[HSE06] trigonal Ga1 N3 Sc1 Y1 (No. 156), in the unit cell of ScInGaN3: calculated band gap = 1.72 eV
[PBEsol] cubic La1 Zn1 (No. 221): elastic constant C44 = 39.79 GPa, Poisson's ratio (Hill average) = 0.281, longitudinal speed of sound in a polycrystal = 3.642 km/s, transverse speed of sound in a polycrystal = 2.008 km/s, elastic Debye temperature = 227.6 K
[EAM (force field)] Fe2Co3Ni (Cm), +2.25% biaxial strain in the (100) plane: volume = 11.5 Å³ per atom
[PBEsol] monoclinic V2 W3 (No. 12): lattice constant a = 12.58 Å, lattice constant b = 4.346 Å, lattice constant c = 2.700 Å, density = 14.85 g/cm³, mean distance to the nearest neighbour = 2.603 Å, β of the conventional cell = 98.07 °
[PBEsol] orthorhombic Li3 O4 P1 (No. 62), biaxially strained by -3% in the (001) plane, cell otherwise fixed (remark: doubtful): hole mass (harmonic mean over directions) = 3.313 m_e
[GLLB-SC] trigonal Hf1 S4 Sn1 (No. 156): calculated band gap = 2.01 eV
[r²SCAN] Nb2CN (P4/mmm): calculated band gap = 0.00 eV
[PBEsol] orthorhombic F1 P1 V1 (No. 65), in the unit cell of NbPF: mean distance to the nearest neighbour = 2.189 Å, mean distance from the V site to its first shell of neighbours = 2.125 Å
[PBEsol] monoclinic Al2 As5 Ga2 In1 (No. 8), [010] axis strained uniaxially by -2%: mean electron effective mass = 0.04 electron masses
[PBE] HfZrNb2O8 (P-4m2): volume = 11.1 Å³ per atom
[optB88-vdW] WMoSe2Te2 (P3m1): lowest optical phonon at the zone centre (negative if imaginary) = 19.54 cm⁻¹
[LDA] ZnO (P4/mmm): volume = 13.2 Å³ per atom [expt.: ZnO (P63mc): volume = 11.90 Å³/atom (298 K, diffraction)]
[LDA] PbGe5 (P21): volume = 21.8 Å³ per atom
[AM05] PtNi3Si4 (Pm), +0.75% biaxial strain in the (001) plane: calculated band gap = 0.00 eV
[PET-OMat-S (machine-learned potential)] cubic Ag1 Sn2 (No. 225), in the unit cell of IrSn2 (remark: without LO-TO splitting): highest zone-center phonon frequency = 156 cm⁻¹
[PBEsol] Se1 Te2 Y2, nanosheet: mean distance to the nearest neighbour = 2.951 Å, height between the outermost atoms = 6.874 Å, lattice constant a = 4.199 Å, mean distance from the Y site to its 6 nearest neighbours = 2.972 Å
[PBEsol] cubic Mo1 Te2 (No. 205): density of states within about 0.4 eV of the Fermi level = 0.682 states/eV per atom, spin polarisation near the Fermi level = -43.31 %, largest spin moment on one atom = 1.620 μB
[HSE06@PBE] rutile GeO2, at p = 12 GPa: calculated smallest direct gap = 4.075 eV [expt.: GeO2 (rutile, P42/mnm) at ambient pressure: band gap = 4.68 eV (10 K, optical absorption)]
[SevenNet-l3i5+D3(BJ) (machine-learned potential)] wurtzite CdTe (No. 186): volume = 34.8 Å³ per atom [expt.: CdTe (F-43m): volume = 34.01 Å³/atom (diffraction)]
[PET-OMat-S (machine-learned potential)] SnSSe, sheet (remark: without LO-TO splitting): highest zone-center phonon frequency = 316 cm⁻¹
[r²SCAN] GaAlN2 (Pmc21): formation energy = -1.18 eV per atom
[PET-OMat-S (machine-learned potential)] hexagonal Bi1 Rb1 Te2 (No. 194): volume = 40.0 Å³ per atom
[r²SCAN] trigonal Cd3 Se1 Te2 (No. 156), [0001] axis strained uniaxially by +2%: lattice constant a = 4.510 Å, lattice constant c = 22.73 Å, density = 5.568 g/cm³, mean distance to the nearest neighbour = 2.757 Å, shortest distance from Te to its first shell of neighbours = 2.818 Å, longest distance from Te to its first shell of neighbours = 2.866 Å
[PET-OMat-S (machine-learned potential)] monoclinic Ge2 Ni1 Pt1 (No. 11), (001) biaxial strain, ε = -0.5%: volume = 15.3 Å³ per atom